- YAlO2S [P4mm, tetragonal]: r²SCAN (remark: without LO-TO splitting) maximum zone-center phonon frequency (no LO-TO splitting) 631 cm^-1
- In4GeSb2S [I-42m, tetragonal]: PET-MAD-S 1.6+D3(BJ) (machine-learned potential) (remark: without LO-TO splitting) maximum zone-center phonon frequency (no LO-TO splitting) 223 cm^-1
- RbK2ReO4 [I-4, tetragonal], +0.8% (001) biaxial strain: HSE06 (remark: without LO-TO splitting) maximum zone-center phonon frequency (no LO-TO splitting) 878 cm^-1
- Ir2CuSn [Fm-3m, cubic]: PBEsol (remark: without LO-TO splitting) maximum zone-center phonon frequency (no LO-TO splitting) 202 cm^-1
- ZnSiAs2 [R3m], at 3 GPa: r²SCAN (remark: without LO-TO splitting) maximum zone-center phonon frequency (no LO-TO splitting) 456 cm^-1
- Hf4Ga2CN [P-3m1, trigonal]: PET-MAD-S 1.6 (machine-learned potential) (remark: without LO-TO splitting) maximum zone-center phonon frequency (no LO-TO splitting) 590 cm^-1
- GeSi4C5 [I-4m2, tetragonal]: PBEsol (remark: without LO-TO splitting) maximum zone-center phonon frequency (no LO-TO splitting) 909 cm^-1
- In2Al3P5 [I-4m2, tetragonal], P = 1 GPa: PET-MAD-S 1.6 (machine-learned potential) (remark: without LO-TO splitting) maximum zone-center phonon frequency (no LO-TO splitting) 458 cm^-1
- 2H-GaP, P = 1 GPa: r²SCAN (remark: without LO-TO splitting) maximum zone-center phonon frequency (no LO-TO splitting) 380 cm^-1; vs measured: GaP (zincblende, F-43m) at ambient pressure: highest zone-centre phonon = 365 cm⁻¹ (quoted experimental phonon frequency)
- LaH2I [R-3m], +4.5% shear strain between [11-20] and [1-100]: r2SCAN+D3(BJ) (remark: without LO-TO splitting) maximum zone-center phonon frequency (no LO-TO splitting) 1070 cm^-1
- tetradymite-type Te2Bi2Se: rev-vdW-DF2 (remark: without LO-TO splitting) maximum zone-center phonon frequency (no LO-TO splitting) 146 cm^-1; vs measured: highest zone-centre phonon = 154.7 cm⁻¹ (4 K, Raman scattering)
- CsNaOsO4 [I-4, tetragonal]: PBEsol (remark: without LO-TO splitting) maximum zone-center phonon frequency (no LO-TO splitting) 888 cm^-1
- H2CdO2 [Cm, monoclinic], +3% (001) biaxial strain: PBEsol (remark: without LO-TO splitting) maximum zone-center phonon frequency (no LO-TO splitting) 3631 cm^-1; vs measured: unstrained H2CdO2 (P-3m1): highest zone-centre phonon = 3607 cm⁻¹ (powder, infrared absorption)
- Rb2MgI4 [I4/mmm], on the lattice of Cs2MgI4: r²SCAN (remark: without LO-TO splitting) maximum zone-center phonon frequency (no LO-TO splitting) 157 cm^-1
- CsNaPH [P3m1, trigonal], P = 1 GPa: SG4 (remark: without LO-TO splitting) maximum zone-center phonon frequency (no LO-TO splitting) 2174 cm^-1
- La6MoS12 [R-3, rhombohedral]: PBEsol (remark: without LO-TO splitting) maximum zone-center phonon frequency (no LO-TO splitting) 367 cm^-1
- SrCuAgGeS3Se [P1, triclinic]: HISS (remark: without LO-TO splitting) maximum zone-center phonon frequency (no LO-TO splitting) 420 cm^-1
- SnGeSiO6 [P312, trigonal], -3% (0001) biaxial strain: r²SCAN (remark: without LO-TO splitting) maximum zone-center phonon frequency (no LO-TO splitting) 825 cm^-1
- CoRh2Pt [I-4m2, tetragonal]: PBEsol (remark: without LO-TO splitting) maximum zone-center phonon frequency (no LO-TO splitting) 237 cm^-1
- MgScPdSn [F-43m, cubic]: SOGGA11 (remark: without LO-TO splitting) maximum zone-center phonon frequency (no LO-TO splitting) 208 cm^-1
- RbY2InS4 [P-6m2, hexagonal]: PBEsol (remark: without LO-TO splitting) maximum zone-center phonon frequency (no LO-TO splitting) 305 cm^-1
- SnGeSi6 [Pmm2, orthorhombic], +4.5% shear, axes [010] and [001]: GFN1-xTB (tight binding) (remark: without LO-TO splitting) maximum zone-center phonon frequency (no LO-TO splitting) 460 cm^-1
- CuAlSnSe4 [I-4, tetragonal], -2% (001) biaxial strain: HSE06 (remark: without LO-TO splitting) maximum zone-center phonon frequency (no LO-TO splitting) 362 cm^-1
- CaFeMnP2 [I-4m2, tetragonal]: HSE06 (remark: without LO-TO splitting) maximum zone-center phonon frequency (no LO-TO splitting) 454 cm^-1
- CaScCu2Ga2 [P-3m1, trigonal]: HSE12 (remark: without LO-TO splitting) maximum zone-center phonon frequency (no LO-TO splitting) 250 cm^-1
- Mg2InN [R-3m, rhombohedral]: HSE06 (remark: without LO-TO splitting) maximum zone-center phonon frequency (no LO-TO splitting) 500 cm^-1
- Sb3Se2 [R-3m]: WC (remark: without LO-TO splitting) maximum zone-center phonon frequency (no LO-TO splitting) 177 cm^-1
- NbMoSi4C6 [Pmm2, orthorhombic]: PBEsol (remark: without LO-TO splitting) maximum zone-center phonon frequency (no LO-TO splitting) 849 cm^-1
- Cs2KCdF6 [C2/m, monoclinic]: SevenNet-0 (machine-learned potential) (remark: without LO-TO splitting) maximum zone-center phonon frequency (no LO-TO splitting) 347 cm^-1
- B3As2Sb [I-4m2, tetragonal]: PBEsol (remark: without LO-TO splitting) maximum zone-center phonon frequency (no LO-TO splitting) 687 cm^-1
- Mg2ScPd3 [P4/mmm], +3% uniaxial strain along [110], other dimensions held: PET-OMAD-S (machine-learned potential) (remark: without LO-TO splitting) maximum zone-center phonon frequency (no LO-TO splitting) 290 cm^-1
- TiAl3-type Pd3In [I4/mmm, tetragonal], +2% (110) biaxial strain: PBEsol (remark: without LO-TO splitting) maximum zone-center phonon frequency (no LO-TO splitting) 196 cm^-1